According to RPBE, alpha-lithium aluminium oxide (-1% uniaxial strain along [0001]) has a min. optical phonon freq. at Γ (imag. as negative) of 230.1 cm⁻¹ and a mean electronic dielectric constant ε_∞ of 3.100.

According to PET-OMAD-S (machine-learned potential), rhombohedral Al2PAs in R3m, No. 160 has an elastic stiffness constant C44 of 33.56 GPa.

At the PBE level, hexagonal hafnium(III) nitride (HfN) in P63/mmc, No. 194 shows a DOS near E_F (about ±0.2 eV) of 0.255 states/eV per atom.

According to PBEsol, InAlP2 in P3m1 has a theoretical VBM–CBM gap of 1.22 eV. Experimentally, In0.5Al0.5P (zincblende random alloy, F-43m) has a smallest direct gap of 2.6 eV (film, low-temperature optical absorption).

According to MACE-MPA-0 (machine-learned potential), tetragonal K2SnBr6 in P4/mnc has a volume of 36.3 Å^3/atom.

According to MACE-MPA-0 (machine-learned potential), cubic elemental iron (Fe) in Fm-3m, No. 225 has a K_0 of 64 GPa. As measured, Fe (Im-3m) has a bulk modulus of 160 GPa (approximate).

At the PBEsol level, tetragonal lanthanum copper oxyselenide (LaCuOSe) in P4/nmm, No. 129 shows a volume of 17.4 Å^3/atom. When it is measured, the volume is 18.19 Å³/atom (diffraction).

According to PBE, tetragonal lithium manganese arsenate (LiMnAsO4) in I-4, No. 82 (-0.8% uniaxial strain along [001]) has a volume of 14.1 Å^3/atom.

At the PBE0@PBE level, monoclinic SnSi3O8 in C2, No. 5 (at 3 GPa) shows a theoretical VBM–CBM gap of 6.05 eV.

According to MS2, willemite-II trisilicon tetranitride in I-43d, No. 220 has a theoretical minimum direct band gap of 4.602 eV. In the lab, Si3N4 (c (cubic), Fd-3m) shows a band gap of 4.8 eV.

At the Stillinger-Weber (force field) level, hexagonal mercury(II) sulfide (HgS) in P63mc, No. 186 shows a volume of 25.1 Å^3/atom. In the lab, HgS (F-43m) shows a volume of 25.05 Å³/atom (diffraction).

At the rigid-ion Morse (force field) level, ZrTiO4 in P2/c (-2.4% biaxial strain in the (001) plane) shows a strain energy of 16.73 meV per atom and an average in-plane normal stress (+ tensile, − compressive) of -8.617 GPa.